DFT results

| formula | symmetry | case | method | mean atomic volume [Å^3/atom] | measured |
|---|---|---|---|---|---|
| AgCuCdGeS₄ | I4̄ | - | r²SCAN | 21.3 | - |
| CaCo₂Ge₂ | I4/mmm | - | HSE06 | 15.9 | - |
| Co2AlGe2 | P-3m1 | - | PET-OMat-S (machine-learned potential) | 13.7 | - |
| SrPdSb | P6̄m2 | - | SCAN | 26.6 | - |
| KAuS₂ | Pmmm | - | TPSS | 27.5 | - |
| MgCdInBi | Pmmm | under uniaxial strain of -0.8% in the [001] direction | HSE06 | 25.6 | - |
| MgZrRuCu | P4mm | - | r²SCAN | 16.5 | - |
| CsPbBr₃ | Cmcm | under biaxial strain of +1.2% in the (010) plane | PET-MAD-S 1.6 (machine-learned potential) | 38.9 | unstrained CsPbBr3 (Pnma): volume 39.66 Å³/atom (293 K, diffraction) |
| HfAu2Al | Fm-3m | - | PBEsol | 17.5 | - |
| LaYO₃ | P2₁/m | - | r²SCAN | 14.9 | - |
| W₈AlC₃ | P422 | - | MS-PBEl | 12.7 | - |
| CdI2-type SiS₂ | - | under uniaxial strain of -0.5% in the [112̄0] direction | BEEF-vdW | 19.6 | unstrained SiS2 (I-42d): volume 21.34 Å³/atom (diffraction) |
| MgSnO₃ | Cmcm | - | MACE-MPA-0+D3(BJ) (machine-learned potential) | 10.9 | - |
| InSbS3 | Cmc21 | -2.4% uniaxial strain along [010] | rVV10 | 24.3 | - |
| In₂Al₂AsN₃ | P3m1 | - | PBEsol | 15.5 | - |
| V2Rh3 | Immm | at 4 GPa | r²SCAN | 13.3 | - |